Computed values

Within HSE06, ZnSb₂O₃Cl₂ (Pnma) is found to have an ε_∞ of 3.84, a refractive index (RI) of 1.96, a Δn of 0.052, an optical reflectivity at photon energies below E_g of 0.105 and an electronic polarisability of 17.6 Å³ per formula unit.

Experiment gives GaP (F-43m) a refractive index of 2.964 (at 10000 nm). Experiment gives GaP (cubic, F-43m) an electronic permittivity of 9.11. wurtzite gallium phosphide (P6₃mc) was studied in r2SCAN, where its ε_∞ equals 9.19, its ionic permittivity equals 1.93, its refractive index (RI) equals 3.03, its Δn equals 0.061, its optical reflectivity at photon energies below E_g equals 0.254 and its electronic polarisability equals 7.08 Å³ per formula unit.

Within r2SCAN, BaTe₂O₆ (Cmcm) is found to have an ε_∞ of 4.16, an ionic permittivity of 22.8, a refractive index (RI) of 2.04, a Δn of 0.266, an optical reflectivity at photon energies below E_g of 0.117 and an electronic polarisability of 16.2 Å³ per formula unit.

Ba₃PtO₄ (I4/mmm) was studied in HSE06, where its ε_∞ equals 4.62, its refractive index (RI) equals 2.15, its Δn equals 0.169, its optical reflectivity at photon energies below E_g equals 0.133 and its electronic polarisability equals 19.0 Å³ per formula unit.

Ba2MnPdO6 (R-3m) was studied in HSE06, where its ε_∞ equals 6.76, its refractive index (RI) equals 2.60, its Δn equals 0.284, its optical reflectivity at photon energies below E_g equals 0.197 and its electronic polarisability equals 21.0 Å³ per formula unit.

BaGd₂Si₃O₁₀ (P2₁/m) was studied in HSE06, where its ε_∞ equals 3.00, its refractive index (RI) equals 1.73, its Δn equals 0.026, its optical reflectivity at photon energies below E_g equals 0.072 and its electronic polarisability equals 21.2 Å³ per formula unit.

KNaTe (Pnma) was studied in r2SCAN and r2SCAN+rVV10, where its ε_∞ equals 4.00, its ionic permittivity equals 3.71, its refractive index (RI) equals 2.00, its Δn equals 0.010, its optical reflectivity at photon energies below E_g equals 0.111 and its electronic polarisability equals 11.9 Å³ per formula unit.

NaMg2(SO3)2(OH)·H2O (P-1) was studied in r2SCAN and r2SCAN+rVV10, where its ε_∞ equals 2.53, its ionic permittivity equals 3.60, its refractive index (RI) equals 1.59, its Δn equals 0.072, its optical reflectivity at photon energies below E_g equals 0.052 and its electronic polarisability equals 14.0 Å³ per formula unit.

magnesium hexafluoroantimonate (P1̄) was studied in r2SCAN and r2SCAN+rVV10, where its ε_∞ equals 2.11, its ionic permittivity equals 2.29, its refractive index (RI) equals 1.45, its Δn equals 0.005, its optical reflectivity at photon energies below E_g equals 0.034 and its electronic polarisability equals 12.3 Å³ per formula unit.

Within HSE06, CuAuSe₂S₂ (P2₁/m) is found to have an ε_∞ of 11.7, a refractive index (RI) of 3.43, a Δn of 1.079, an optical reflectivity at photon energies below E_g of 0.301 and an electronic polarisability of 23.5 Å³ per formula unit.

Within r2SCAN, Ba₇Ti(BO₃)₆ (R3̄) is found to have an ε_∞ of 3.29, an ionic permittivity of 10.5, a refractive index (RI) of 1.81, a Δn of 0.025, an optical reflectivity at photon energies below E_g of 0.084 and an electronic polarisability of 48.7 Å³ per formula unit.

holmium pentaphosphide (P2₁/m) was studied in r2SCAN, where its ε_∞ equals 11.6, its ionic permittivity equals 1.94, its refractive index (RI) equals 3.41, its Δn equals 0.185, its optical reflectivity at photon energies below E_g equals 0.299 and its electronic polarisability equals 22.5 Å³ per formula unit.